DFT results

Experimentally, MoTe2 (P63/mmc) has a density of 7780 kg/m³, or 7.78 g/cm³. Calculations on 1T-MoTe$_2$ (space group P$\bar{3}$m1, trigonal) with rev-vdW-DF2 yield a density of 7.642 g/cm³, a mean distance to the nearest neighbour of 2.745 Å, a lattice constant a of 3.508 Å, a lattice constant c of 7.161 Å and a shortest distance from Mo to another atom of 2.745 Å. With PBEsol, we obtain for VSi5C6 (space group P3m1) (spins alternating (10-10) planes) a density of 3.457 g/cm³ and a mean distance to the nearest neighbour of 1.892 Å. Calculations on orthorhombic IrPdSi$_2$ (space group Pmc2$_1$, orthorhombic) with LDA yield a density of 10.38 g/cm³, a mean distance to the nearest neighbour of 2.402 Å, a lattice constant a of 3.470 Å, a lattice constant b of 6.035 Å, a lattice constant c of 5.423 Å and a mean distance from the Ir site to its 10 nearest neighbours of 2.613 Å. With PBEsol, we obtain for cubic ZnAg$_2$Sn (space group Fm$\bar{3}$m, cubic) a density of 9.116 g/cm³, a mean distance to the nearest neighbour of 2.871 Å, a lattice constant a of 6.629 Å and a mean distance from the Zn site to its 8 nearest neighbours of 2.871 Å. Calculations on trigonal NaGaSSe (space group P3m1, trigonal) with PBE+D3(BJ) yield a density of 3.332 g/cm³, a mean distance to the nearest neighbour of 2.539 Å, a lattice constant a of 3.730 Å, a lattice constant c of 16.85 Å and a mean distance from the Na site to its first shell of neighbours of 2.760 Å. With PBEsol, we obtain for cubic MgGeFe$_4$O$_8$ (space group F$\bar{4}$3m, cubic) (opposite spins on successive (001) layers) a density of 5.051 g/cm³ and a mean distance to the nearest neighbour of 1.899 Å. Calculations on KLaTi2O6 (space group P4/mmm) with PBE yield a density of 5.046 g/cm³, a mean distance to the nearest neighbour of 2.113 Å, a lattice constant a of 3.929 Å, a lattice constant c of 7.881 Å and a mean distance from the K site to its 12 nearest neighbours of 2.858 Å. Calculations on rhombohedral HgSbSe$_2$ (space group R$\bar{3}$m, rhombohedral) with PBE yield a density of 7.517 g/cm³, a mean distance to the nearest neighbour of 2.953 Å, a lattice constant a of 4.186 Å, a lattice constant c of 20.97 Å and a mean distance from the Se site to its 6 nearest neighbours of 2.984 Å. Calculations on cubic Ag$_2$CuSn (space group Fm$\bar{3}$m, cubic) with PBE yield a density of 9.123 g/cm³, a mean distance to the nearest neighbour of 2.865 Å, a lattice constant a of 6.617 Å and a mean distance from the Ag site to its 8 nearest neighbours of 2.865 Å. With PBE, we obtain for NiRu (space group R-3m) a density of 10.61 g/cm³, a mean distance to the nearest neighbour of 2.591 Å, a lattice constant a of 2.620 Å, a lattice constant c of 12.62 Å and a mean distance from the Ru site to its 12 nearest neighbours of 2.605 Å. With PBEsol, we obtain for hexagonal NbMoN$_2$ (space group P$\bar{6}$, hexagonal) a density of 8.286 g/cm³, a mean distance to the nearest neighbour of 2.038 Å, a lattice constant a of 5.122 Å and a lattice constant c of 5.737 Å. Calculations on tetragonal BaPd$_2$P$_2$ (space group I4/mmm, tetragonal) (initial space group I4/mmm) with PBEsol yield a density of 7.475 g/cm³, a mean distance to the nearest neighbour of 2.589 Å, a lattice constant a of 4.322 Å, a lattice constant c of 9.804 Å and a shortest distance from Pd to another atom of 2.517 Å. With PBE, we obtain for rhombohedral Ga$_7$N$_3$As$_3$Bi (space group R3m, rhombohedral) a density of 5.927 g/cm³, a mean distance to the nearest neighbour of 2.189 Å, a lattice constant a of 3.559 Å, a lattice constant c of 73.86 Å and a mean distance from the Bi site to its 4 nearest neighbours of 3.357 Å. With PBEsol, we obtain for orthorhombic ordered MoSi$_{1.5}$Ge$_{0.5}$ (space group Amm2, orthorhombic) a density of 7.050 g/cm³, a mean distance to the nearest neighbour of 2.601 Å, a lattice constant a of 4.554 Å, a lattice constant b of 4.557 Å, a lattice constant c of 7.917 Å and a mean distance from the Mo site to its 10 nearest neighbours of 2.630 Å. With PBEsol, we obtain for orthorhombic Mg$_{10}$TlAs (space group Amm2, orthorhombic) a density of 3.287 g/cm³, a mean distance to the nearest neighbour of 3.043 Å, a lattice constant a of 10.28 Å, a lattice constant b of 3.242 Å, a lattice constant c of 15.83 Å and a mean distance from the Tl site to its 12 nearest neighbours of 3.170 Å. Calculations on tetragonal HfSn$_3$Se$_8$ (space group I$\bar{4}$2m, tetragonal) with PBEsol yield a density of 6.473 g/cm³, a mean distance to the nearest neighbour of 2.639 Å, a lattice constant a of 6.394 Å, a lattice constant c of 14.64 Å and a mean distance from the Sn site to its first shell of neighbours of 2.863 Å. With PBE, we obtain for cubic AgCuAl$_2$ (space group Fm$\bar{3}$m, cubic) a density of 6.143 g/cm³, a mean distance to the nearest neighbour of 2.705 Å, a lattice constant a of 6.246 Å and a mean distance from the Ag site to its 8 nearest neighbours of 2.705 Å. Measurements on unstrained BeNi (B2, Pm-3m) find a density of 6.25 g/cm³. With PBEsol, we obtain for CsCl-type BeNi (biaxial ε$_∥$ = +0.8%, (001) plane) a density of 6.486 g/cm³, a mean distance to the nearest neighbour of 2.241 Å, a shortest distance from Be to its first shell of neighbours of 2.241 Å, a longest distance from Be to its first shell of neighbours of 2.241 Å and a strain normal to the (001) plane of -1.082 %. With r²SCAN, we obtain for hexagonal HfMoN$_2$ (space group P$\bar{6}$m2, hexagonal) a density of 9.994 g/cm³, a mean distance to the nearest neighbour of 2.087 Å, a lattice constant a of 3.615 Å, a lattice constant c of 4.439 Å and a mean distance from the Hf site to its 4 nearest neighbours of 2.120 Å. Calculations on orthorhombic PtPd$_2$Ni (space group Pmm2, orthorhombic) with PBEsol yield a density of 14.08 g/cm³, a mean distance to the nearest neighbour of 2.637 Å, a lattice constant a of 2.703 Å, a lattice constant b of 3.744 Å, a lattice constant c of 5.435 Å and a mean distance from the Pt site to its 12 nearest neighbours of 2.686 Å. Experimentally, Ag3In (Pm-3m) has a = 4.144 Å (diffraction). With PBEsol, we obtain for α′-Ag$_3$In a density of 10.27 g/cm³, a mean distance to the nearest neighbour of 2.926 Å, a lattice constant a of 4.138 Å and a mean distance from the Ag site to its 12 nearest neighbours of 2.926 Å. With PBEsol, we obtain for orthorhombic FePb$_2$TaO$_6$ (space group Pmma, orthorhombic) (remark: not the ground state) a density of 9.825 g/cm³, a mean distance to the nearest neighbour of 2.101 Å, a lattice constant a of 7.863 Å, a lattice constant b of 5.645 Å and a lattice constant c of 5.690 Å. Experiment gives Ag2S (acanthite, P21/c) a density of 7.24 g/cm³ (X-ray density). Calculations on cubic Ag$_2$S (space group Pn$\bar{3}$m, cubic) with PBEsol yield a density of 5.447 g/cm³, a mean distance to the nearest neighbour of 2.306 Å, a lattice constant a of 5.326 Å and a mean distance from the Ag site to its 2 nearest neighbours of 2.306 Å. Experiment gives VTe2 (P-3m1) a = 3.689, c = 6.405 Å (CdI2 type). Calculations on 1T-VTe$_2$ (space group P$\bar{3}$m1, trigonal) with PBEsol yield a density of 7.164 g/cm³, a mean distance to the nearest neighbour of 2.667 Å, a lattice constant a of 3.557 Å, a lattice constant c of 6.475 Å and a mean distance from the V site to its 6 nearest neighbours of 2.667 Å.